orthorhombic NaIn(TeO3)2 (space group No. 61) was studied in revTPSS, where its a-axis lattice constant equals 8.181 Å, its cell parameter along the b axis equals 13.649 Å and its unit-cell edge length c equals 10.787 Å. Experiment gives NaIn(TeO3)2 (Pbca) a = 8.265, b = 13.568, c = 10.673 Å (298 K, diffraction, on the paper's own axes).
B1 LiBr was studied in rVV10, where its a-axis lattice constant equals 5.485 Å. Experiment gives it a = 5.501 Å (NaCl structure, 299 K).